An atomically thin sheet of ZrSe$_3$ (+0.8% equibiaxial in-plane strain) was studied in PBEsol, where its energy relative to the unstrained cell equals 1.046 meV/atom and its mean in-plane stress, positive in tension equals 0.916 N/m. Within RPBE, NaLaFeTaO$_6$ (F-43m) is found to have a density of states within about 0.2 eV of the Fermi level of 0.388 states/eV per atom, a spin polarisation near the Fermi level of -100 % and a largest spin moment on one atom of 0.906 μB. Ruddlesden–Popper Ca$_3$Mn$_2$O$_7$ (Cmc2$_1$) was studied in r²SCAN, where its largest spin moment on one atom equals 2.840 μB. Within r²SCAN, ordered Hf$_{0.5}$Zr$_{0.5}$NbSi$_2$ (Pmm2) is found to have a density of states within about 0.2 eV of the Fermi level of 0.399 states/eV per atom. NiAl7 (I4/mmm) (+3.6% biaxial strain in the (001) plane) was studied in r²SCAN (remark: doubtful), where its energy relative to the unstrained cell equals 27.68 meV/atom. CsCl-type MgTl (biaxially strained by +1.5% in the (001) plane) was studied in PBEsol (remark: doubtful), where its energy relative to the unstrained cell equals 2.055 meV/atom. ordered In$_{0.2}$Ga$_{0.8}$As$_{0.8}$Sb$_{0.2}$ (R3m) was studied in PBE (remark: doubtful: it includes the strain energy of another functional's geometry), where its formation energy equals -0.25 eV/atom. 4H-GeC (P63mc) was studied in r²SCAN, where its lattice constant a equals 3.228 Å, its lattice constant c equals 10.58 Å, its density equals 5.889 g/cm³, its mean distance to the nearest neighbour equals 1.977 Å, its shortest distance from C to its first shell of neighbours equals 1.977 Å and its longest distance from C to its first shell of neighbours equals 1.989 Å. Within PW91, Ba2SrO3 (P-3m1) is found to have an electron effective mass of 0.51 m_e. Ag$_2$CoAl (P3m1) (under 2.5 GPa pressure) was studied in PBEsol, where its volume equals 14.3 Å³/atom. Within LDA, Ga$_4$Al$_2$SbPAs$_4$ (C2) ((001) in-plane biaxial strain of +2%, no out-of-plane cell relaxation) (remark: doubtful: the gap is so narrow that the bands may be inverted) is found to have an electron effective mass of 0.03 m_e. Ga6PN5 (P31m) (+0.5% biaxial strain in the (0001) plane) was studied in PBEsol (remark: doubtful), where its mean electronic relative permittivity equals 7.121. scheelite-type SrMoO$_4$ was studied in r²SCAN+rVV10, where its volume equals 14.4 Å³/atom. In experiments on it, the volume is 14.71 Å³/atom (diffraction). CsAu3Se2 (P-3m1) (-2.25% biaxial strain in the (10-10) plane) was studied in PBEsol, where its calculated smallest direct gap equals 1.494 eV. AuBiSe$_2$ (P3m1) was studied in r²SCAN, where its density of states within about 0.2 eV of the Fermi level equals 0.238 states/eV per atom and its mean Fermi velocity equals 4.335 10⁵ m/s. Within PET-OMAD-S (machine-learned potential), ordered Mg$_{0.375}$Zn$_{0.625}$S (Pm) ((100) in-plane biaxial strain of +2%, no out-of-plane cell relaxation) is found to have an energy relative to the unstrained cell of 7.582 meV/atom and a mean in-plane stress, positive in tension of 2.855 GPa. Ba$_3$ZrHf$_2$O$_9$ (P4/mmm) ((001) in-plane biaxial strain of +1%, no out-of-plane cell relaxation) was studied in PET-OMat-S (machine-learned potential), where its energy relative to the unstrained cell equals 3.487 meV/atom and its mean in-plane stress, positive in tension equals 3.620 GPa. cubic BaZrO$_3$ (Pm-3m) (uniaxial strain ε = +0.75% along [001]) was studied in PBE, where its volume equals 15.1 Å³/atom. Experiment gives unstrained BaZrO3 (Pm-3m) a volume of 14.73 Å³/atom (diffraction). B$_2$NP (R3m) ((0001) in-plane biaxial strain of +2%, no out-of-plane cell relaxation) was studied in PBE, where its calculated band gap equals 0.71 eV. Within PBEsol, wurtzite CdTe (P63mc) (+0.5% uniaxial strain along [1-100]) (remark: without LO-TO splitting) is found to have a highest zone-center phonon of 145 cm-1. As measured, unstrained CdTe (F-43m) has a highest zone-centre phonon of 141 cm⁻¹ (Raman scattering). Within PBE0, BaCaHf2O6 (Pmm2) is found to have a calculated band gap of 6.09 eV. An atomically thin sheet of InGe$_2$SbS$_5$ (+2.4% equibiaxial in-plane strain) was studied in PBE, where its energy relative to the unstrained cell equals 9.107 meV/atom and its mean in-plane stress, positive in tension equals 4.019 N/m. An atomically thin sheet of NbSe$_2$ (+3.6% equibiaxial in-plane strain) was studied in MACE-MPA-0 (machine-learned potential) (remark: without LO-TO splitting), where its highest zone-center phonon equals 283 cm-1. Ca$_3$LaPb$_8$ (P-4m2) was studied in PBE+D3 (remark: doubtful: it includes the strain energy of another functional's geometry), where its formation energy equals -0.30 eV/atom.